{"formula": "Sc5Si3", "sg": "P6_3/mcm", "case": "substitutional Lu on the Sc site (Lu_{Sc}) (15-fold site), 1-in-30 replacement", "xc": "OFR2", "remark": "doubtful: it includes the strain energy of another functional's geometry", "substitutional energy [eV]": 0.08}
{"formula": "Pb2FeTaO6 (lead iron tantalate)", "sg": "Amm2", "case": "neutral O vacancy defect (v_{O}) (next to 1 Fe and 1 Ta), periodic cell with 30 atoms", "xc": "vdW-DF", "remark": "not the ground state; doubtful: the moment doesn't fit the electron count, so bands are partly filled on this k-mesh", "total spin magnetic moment of the cell [μ_B]": 11.45, "largest on-site spin moment [μ_B]": 3.645}
{"formula": "MgCd3Hg3S7", "sg": "P1", "case": "substitutional Cu on the Cd site (Cu_{Cd}) (site 1 of 3), 1-in-6 replacement", "xc": "r2SCAN meta-GGA", "remark": "doubtful: the moment doesn't fit the electron count, so bands are partly filled on this k-mesh", "theoretical largest spacing between adjacent energy levels near the Fermi level [eV]": 0.642, "theoretical occupied-unoccupied gap [eV]": 0.000}
{"formula": "TiAuAl", "case": "(11-20)-oriented film, thickness ~9 Å, Ga replacing the outermost Al atoms", "xc": "r2SCAN meta-GGA", "theoretical E_gap [eV]": 0.00}
{"formula": "NiAs-type barium oxide (10-10)", "case": "6.5 Å slab", "expt.": "BaO (Fm-3m): electron affinity 1 eV (single crystal, approximate value, optical)", "xc": "DFT (PBEsol)", "electron affinity (EA) [eV]": 0.86}
{"formula": "NbPtNi4", "sg": "F-43m", "xc": "DFT (PBEsol)", "E_form [eV atom⁻¹]": -0.39}
{"formula": "Ge2MnTe4", "sg": "R-3m", "xc": "optB86b-vdW", "N(E) within ~0.4 eV of EF [states/eV per atom]": 0.469, "spin polarisation in the vicinity of the Fermi level [%]": 22.37, "largest on-site spin moment [μ_B]": 3.427}
{"formula": "Ag3Br4Cl", "sg": "Cm", "xc": "PET-OMat-S (machine-learned potential)", "G_VRH [GPa]": 5.75, "E_Hill [GPa]": 14.74, "maximum phonon frequency at Γ (simulation cell) [cm^-1]": 215.9, "excess enthalpy over a mechanical mixture of C2/m Ag3Cl5 and C2/m Ag3Br5 [meV per atom]": 1.400, "VRH Poisson's ratio": 0.281, "vL (polycrystal) [km s⁻¹]": 2.010}
{"formula": "spinel manganese dioxide", "case": "neutral O vacancy defect (v_{O}), periodic cell with 24 atoms", "expt.": "undoped MnO2 (β): band gap 0.26 eV (thermal gap from intrinsic conduction, intrinsic conductivity vs temperature)", "xc": "r2SCANh", "remark": "not the ground state; doubtful", "theoretical largest spacing between adjacent energy levels near the Fermi level [eV]": 0.972}
{"formula": "PtNi3 (010)", "sg": "C2/m", "case": "3.9 Å slab", "xc": "DFT (PBEsol)", "N(E) within ~0.2 eV of EF [states/eV per atom]": 1.786, "spin polarisation in the vicinity of the Fermi level [%]": -80.70, "largest on-site spin moment [μ_B]": 0.888}
{"formula": "BaLa5Sb6", "sg": "C2/m", "case": "Zr substituting for La (site 3 of 3), 1 in 15", "xc": "r2SCAN meta-GGA", "N(E) within ~0.4 eV of EF [states/eV per atom]": 0.396}
{"formula": "Ti2Pd2InGa", "sg": "P-6m2", "case": "neutral In vacancy, 36-atom cell, from the pure elements", "xc": "mBEEF", "remark": "doubtful: it includes the strain energy of another functional's geometry", "ΔEf [eV]": 1.61}
{"formula": "Ca2Cu4SiGe", "sg": "P-3m1", "case": "(10-10) surface, 7.1 Å film", "xc": "PBEsol+D3", "E_vac − EF [eV]": 3.48}
{"formula": "NaO (sodium peroxide)", "sg": "P6_3/mmc", "xc": "HSE06 hybrid DFT", "theoretical smallest valence-to-conduction band gap at the same k-point [eV]": 3.916}
{"formula": "In2S3 (indium sulfide)", "sg": "Cm", "case": "neutral H interstitial (H_{i}), periodic cell with 35 atoms", "expt.": "undoped In2S3 (β, I41/amd): band gap 2.1 eV (indirect)", "xc": "DFT (PBEsol)", "theoretical largest spacing between adjacent energy levels near the Fermi level [eV]": 0.831, "theoretical occupied-unoccupied gap [eV]": 0.000}
{"formula": "α-rubidium telluride (010)", "case": "11.0 Å slab", "xc": "vdW-DF3-opt2", "remark": "doubtful: it includes the strain energy of another functional's geometry", "surface energy [J m-2]": 0.27}
{"formula": "MnFe3PtPd (110)", "sg": "Pmm2", "case": "6.4 Å slab", "xc": "vdW-DF", "E_vac − EF [eV]": 4.50}
{"formula": "wolframite-type scandium niobate", "case": "substitutional vanadium on the Nb site, 12.5% V substitution", "expt.": "undoped ScNbO4 (monoclinic wolframite-type, P2/c): band gap 4.8 eV (powder, UV-vis diffuse reflectance)", "xc": "DD-PBE0", "theoretical largest spacing between adjacent energy levels near the Fermi level [eV]": 4.622, "theoretical occupied-unoccupied gap [eV]": 4.622}
{"formula": "Ti7Al", "sg": "Fm-3m", "case": "neutral Ti vacancy defect (v_{Ti}) (next to 2 Al and 10 Ti), periodic cell with 32 atoms", "xc": "TM", "N(E) within ~0.4 eV of EF [states/eV per atom]": 1.438}
{"formula": "ordered YP0.8Sb0.2", "sg": "R-3m", "case": "substitutional Si on the P site (Si_{P}) (site 1 of 2), 1-in-12 replacement", "xc": "HSE06 hybrid DFT", "N(E) within ~0.4 eV of EF [states/eV per atom]": 0.145}
{"formula": "MnPtSe4", "sg": "C2/m", "case": "ultrathin sheet, 1-layer slab", "xc": "r2SCAN+rVV10", "remark": "not the ground state", "largest on-site spin moment [μ_B]": 3.337}
{"formula": "orthorhombic strontium molybdate(IV)", "expt.": "SrMoO3 (Pm-3m): formation enthalpy -306 kcal/mol, or -2.65 eV/atom (298 K)", "xc": "r2SCAN meta-GGA", "E_form [eV atom⁻¹]": -2.66}
{"formula": "La6P5S", "sg": "C2/m", "xc": "r2SCAN+D4", "theoretical E_gap [eV]": 0.00}
{"formula": "TaPd3", "sg": "P2_1/m", "xc": "PET-MAD-S 1.6 (machine-learned potential)", "remark": "without LO-TO splitting", "highest phonon wavenumber at q = 0 (without LO–TO splitting) [cm^-1]": 220}